DFT results

- Ru3Ir (Pmmn), (100) surface, 6.4 Å film: DFT (PBEsol) work function 5.32 eV
- tetragonal Ba2La4Sb3O2 (I4/mmm, no. 139): DFT (PBEsol) bulk modulus 55 GPa
- SnGeSeTe (Cc), (010) surface, 12.6 Å film: DFT (r2SCAN) ionization potential 4.79 eV
- hexagonal TiAuAl (11-20) (P-6m2, no. 187), 4.3 Å thick film: PET-OMat-S (machine-learned potential) surface energy 1.39 J/m2
- triclinic CuTiO3 (P-1, no. 2), neutral Ti_Cu center, simulation box of 30 atoms: PBEsol+U net spin moment of the cell 1 μB, largest spin moment on one atom 0.730 μB
- orthorhombic GaAlBN3 (Cmc21, no. 36), neutral N_i center, simulation box of 24 atoms: rSCAN net spin moment of the cell 1 μB, largest spin moment on one atom 0.295 μB
- hexagonal EuCdSn (10-10) (P63mc, no. 186), 4.2 Å thick film: DFT (r2SCAN) spin polarisation near the Fermi level 69.46 %, largest spin moment on one atom 6.555 μB
- monoclinic LaPO4 (P21/c, no. 14), neutral V_La center, simulation box of 24 atoms: DFT (PBEsol) net spin moment of the cell 3 μB, largest spin moment on one atom 0.339 μB
- TiV2Se6 (C2/m), sheet, 1 layer: HSE06+D3(BJ) (remark: doubtful: it includes the strain energy of another functional's geometry) formation energy -0.82 eV/atom
- tetragonal YRh2Ga2 (100) (P4/nmm, no. 129), 8.4 Å thick film: DFT (r2SCAN) mean distance to the nearest neighbour 2.547 Å, distance between the film's outermost nuclei 7.240 Å, shortest distance between two atoms 2.407 Å
- orthorhombic CaMgIn (Pnma, no. 62), neutral V_Ca center, simulation box of 24 atoms: hybrid DFT (HSE06) density of states within about 0.4 eV of the Fermi level 0.513 states/eV per atom
- CsRbAg2HfSe4 (P2), Bi substituting for Hf, 1 in 4: MS0 (remark: doubtful: it includes the strain energy of another functional's geometry) substitution energy 5.04 eV
- PdNi4In (F-43m): HISS density of states within about 0.4 eV of the Fermi level 0.527 states/eV per atom
- monoclinic Co3PtNi2 (100) (C2/m, no. 12), 11.4 Å thick film: N12 work function 4.17 eV
- monoclinic Cu2BiF8 (C2/m, no. 12): SCAN+rVV10 density of states within about 0.4 eV of the Fermi level 0.174 states/eV per atom, spin polarisation near the Fermi level -42.82 %, largest spin moment on one atom 0.984 μB
- tetragonal W3RuIr2 (101) (P4/mmm, no. 123), 5.4 Å thick film: TM density of states within about 0.2 eV of the Fermi level 0.829 states/eV per atom
- AgSbTe2 (Fd-3m), (110) surface, 15.0 Å film: mBEEF (remark: doubtful: it includes the strain energy of another functional's geometry) surface energy 0.23 J/m2
- Ga7As5Sb2 (P1), neutral O interstitial, 28-atom cell: DFT (PBEsol) calculated gap between filled and empty levels 0.143 eV
- MnP-type NiSi (Pnma), (001) surface, 11.0 Å film: DFT (r2SCAN) mean distance to the nearest neighbour 2.260 Å, distance between the film's outermost nuclei 9.702 Å, shortest distance between two atoms 2.232 Å
- NiAl2, (100) film, about 8 Å thick ({100} on the underlying tetragonal axes), with Ga for the outermost Al: DFT (PBEsol) (remark: doubtful) density of states within about 0.2 eV of the Fermi level 0.364 states/eV per atom
- tetragonal Y2Si2O7 (P43212, no. 96): hybrid DFT (HSE06) volume 12.1 Å³/atom [experiment: Y2Si2O7 (C2/m): volume = 12.92 Å³/atom (280 K, diffraction)]
- monoclinic YSc4In3N8 (P2/m, no. 10), neutral V_N center (next to 3 In, 2 Sc and 1 Y), simulation box of 32 atoms: hybrid DFT (HSE06) calculated widest gap near the Fermi level 1.233 eV, calculated gap between filled and empty levels 0.000 eV
- tetragonal Ta2WAl (110) (P4/mmm, no. 123), 9.4 Å thick film: DFT (r2SCAN) density of states within about 0.2 eV of the Fermi level 0.719 states/eV per atom
- hexagonal SrIrO3 (P63mc, no. 186): MACE-MPA-0 (machine-learned potential) volume 14.2 Å³/atom
- orthorhombic TiWSi (Pnma, no. 62): DFT (PBEsol) density of states within about 0.4 eV of the Fermi level 0.468 states/eV per atom
- Y2Ge3N4O3, (100) thin film, thickness ≈ 8 Å, indices referred to the ordered cell, As substituted for the outermost N: HSE03 ionization potential 5.79 eV
- hexagonal CaCuSn (P-62m, no. 189): r2SCAN+D3(BJ) calculated band gap 0.00 eV
- tetragonal YRu2Ga2B (P4/mmm, no. 123), Ir_Ru center, on 1 of 8 sublattice sites: hybrid DFT (HSE06) density of states within about 0.4 eV of the Fermi level 0.244 states/eV per atom
- MgCdZn2Se4 (Pmm2), neutral Se vacancy (next to 2 Cd and 2 Zn), 32-atom cell, from the pure elements: DFT-LDA (remark: doubtful: it includes the strain energy of another functional's geometry) formation energy 3.18 eV
- hexagonal YScCSe (11-20) (P63mc, no. 186), 7.2 Å thick film: DFT (r2SCAN) mean distance to the nearest neighbour 2.321 Å, distance between the film's outermost nuclei 6.227 Å, shortest distance between two atoms 2.107 Å
- orthorhombic TiNbWRu (Pmmm, no. 47), neutral Ru_W center, simulation box of 32 atoms: DFT (r2SCAN) density of states within about 0.4 eV of the Fermi level 0.539 states/eV per atom
- tetragonal Ta2Nb2Mn (I4/mmm, no. 139): SCAN density of states within about 0.4 eV of the Fermi level 0.831 states/eV per atom